Computed values

VASP (mBJ) run on 6 µm of 3C-BN, doped to 1e16 cm⁻³ (remark: an upper limit) finished: base-10 logarithm of the tunnel current density at breakdown = -20 A/cm²
HSE06 momentum matrix elements and transition energies run on Cd–P in GaN finished: coefficient of radiative electron capture = 0.518 10⁻¹³ cm³/s
HSE06 run on four-coordinate vacancy adjacent to Sn and Nb in the polar phase of HfO2 (Δμ(O) = −3.9 eV) finished: thermal trap depth (1st electron) = 3.37 eV, optical trap depth of the first electron = 4.49 eV, U value of the defect = -0.0486 eV
r2SCAN run on B2 TiRu finished: formation energy from the elements = -0.84 eV per atom; vs measured: formation enthalpy = -154 kJ/mol (by calorimetry)
r2SCAN+rVV10 run on cubic LiRhBi in F-43m, No. 216 finished: formation energy from the elements = -0.22 eV per atom
r2SCAN run on B2 NiGa in Pm-3m, (110) surface, no spin finished: workfunction = 4.83 eV
Quantum ESPRESSO (PBE, equivalent core) run on H2N–Si(O)–Si–OH dimer reconstruction finished: ΔEB(O 1s) = -0.01 eV, Si 2p XPS shift of the left-hand atom = 1.05 eV
r2SCAN run on Ru: the Ru(0001) surface with 1 C and 3 O added, structure 2096e6 finished: ΔE vs. initial structure = -0.77 eV
Quantum ESPRESSO (PBE) run on 10 µm thick 3C-C layer with a doping concentration of 2 × 10¹⁵ cm⁻³ (remark: an upper limit) finished: base-10 logarithm of the tunnel current density at breakdown = -20 A/cm²
r2SCAN run on orthorhombic Y3O4Br in Cmcm, No. 63 finished: net magnetic moment μ = 0.00 Bohr magnetons per atom
r2SCAN+rVV10 run on 1T-nickel ditelluride in P-3m1, No. 164 finished: average volume per atom = 22.6 A^3/atom; vs measured: volume = 22.94 Å³/atom (diffraction)
the study of a defect (r2SCAN, against HSE06's band edges) run on trigonal K3Br2Cl in P-3m1, No. 164, H_i finished: defect formation energy for a midgap Fermi level, minimized over the allowed atomic chemical potentials = 2.60 eV
r2SCAN+rVV10 run on ilmenite-type magnesium metastannate(0001) surface, against: InP finished: IP from the functional used for the slab = 6.20 eV, E_vac − E_CBM with the slab's XC functional = 2.66 eV
Our DFT code (PBEsol) run on Si: the Si(001) surface with 1 B and 3 Ge added, and 1 Si removed, structure da12a3 finished: ΔE vs. initial structure = -0.32 eV
r2SCAN+rVV10 run on Cs2NaSbI6 in P21/c finished: mass per unit volume = 4.44 g/cm³, energy relative to the most stable decomposition products = 25 meV per atom, cohesion energy = 2.59 eV per atom
r2SCAN run on Li2MgTi2N4 in R3m finished: average volume per atom = 9.7 A^3/atom
RPBE run on rhombohedral Ba2Rh3In(10-11) surface in R-3m, No. 166 finished: Ead of N using RPBE = -0.12 eV
r2SCAN run on trigonal YAl2Ge2 in P-3m1, No. 164 finished: net magnetic moment μ = 0.00 Bohr magnetons per atom
r2SCAN+rVV10 run on kyawthuite (bismuth antimonate) finished: average volume per atom = 12.9 A^3/atom; vs measured: volume = 12.86 Å³/atom (293 K, diffraction)
r2SCAN run on orthorhombic Ca2CeO4(010) surface in Pbam, No. 55 finished: surface energy σ = 0.92 J m⁻²
r2SCAN run on monoclinic Y4Pd4H in Cm, No. 8, treated as non-magnetic finished: mass per unit volume = 7.26 g/cm³, cohesion energy = 4.78 eV per atom, density of states at the Fermi level = 0.548 per eV per atom
r2SCAN run on tetragonal BaMgSi in P4/nmm, No. 129 finished: formation energy from the elements = -0.48 eV per atom
VASP (PBEsol with hybrid band edges) run on 40% AlAs-alloyed GaAs:Be (N_Be = 10^19.9 cm⁻³, T_growth = 900 °C, anion share = 0.7) finished: log10 of the hole concentration in cm⁻³ = 19.63, supersaturation Δμ = -0.0720 eV
r2SCAN run on Heusler Ni2TiSn finished: average vacancy-set energy = 0.54 eV
r2SCAN+D4 run on orthorhombic AgAlSeS in I2_12_12_1, No. 24 finished: average volume per atom = 22.5 A^3/atom
r2SCAN+rVV10 run on L10 TiGa(110) surface finished: workfunction = 4.16 eV
VASP (PBEsol with hybrid band edges) run on 550 °C-annealed WSe2 with a MoSe2 content of 20% and niobium doping of 10^20.65 cm⁻³ (growth conditions: 1100 °C, anion share 0.75, 10^−4 bar hydrogen) finished: log10 of the hole concentration in cm⁻³ = 20.65, acceptor level measured from the valence-band edge = 0.141 eV, supersaturation Δμ = -0.119 eV
HSE06 run on orthorhombic Ca2LaVO6 in Cmc2_1, No. 36 finished: calculated smallest direct gap = 4.16 eV
r2SCAN run on orthorhombic HgTaF7 in Cmcm, No. 63 finished: average volume per atom = 18.0 A^3/atom
GLLB-SC run on monoclinic Y2BrF5 in P2_1/c, No. 14 finished: calculated difference between the direct and fundamental band gaps (GLLB-SC) = 0.00 eV
PBE run on LuZr3 in Pm-3m, (111) surface finished: surface energy σ = 1.28 J m⁻²
VASP (PBE, rigid bands) run on Br/Si2/H under 1% tensile strain at a hole density of 1.65×10¹³ cm⁻² finished: bandgap Stark shift = 31 meV